Computed values

With GGA-PBEsol, we obtain for wurtzite AlN (P63mc) a mean atomic volume of 10.5 Å³/atom. Measurements on AlN (P63mc) find a volume of 10.43 Å³/atom (diffraction).

With GGA-PBEsol, we obtain for AlGa2N3 (Cmc2_1) (+1.2% uniaxial strain along [010]) a longest center-to-vertex distance in the N coordination polyhedron of 1.956 Å and a ⟨ε⊥⟩ of -0.293 %.

Calculations on RbLaCuO3 (Imm2) with MACE-MPA-0 (machine-learned potential) yield a mean atomic volume of 16.0 Å³/atom.

Calculations on PbSrNb2O6 (P4/mmm) (+1.2% biaxial strain in the (001) plane) with r²SCAN yield a mean atomic volume of 13.5 Å³/atom.